Simulation summary

Compound & Space group & System & Theory & Remark & Result & lab value \\
\hline
rock-salt tin(II) selenide & - & - & PET-MAD-S 1.6 (machine-learned potential) & - & V/N 27.4 Å^3/atom & volume = 27.27 Å³/atom (diffraction) \\
SnWS2Se2 & P3m1 & - & DFT-LDA & - & density of states N(E) averaged over approximately E_F ± 0.2 eV 0.249 states/eV per atom & - \\
YSc2InN4 & Pmm2, No. 25 & under biaxial strain of -1% in the (001) plane & WC & - & orientationally averaged effective hole mass (harmonic average) 0.435 m_0 & - \\
MoWO6 & P4mm, No. 99 & under uniaxial strain of -2.4% in the [110] direction & GW (G₀W₀@PBE) & doubtful: the cells may differ in a second way, such as a distortion that only some of them made, so their differences needn't come from the stated change & calculated bandgap energy 1.09 eV & - \\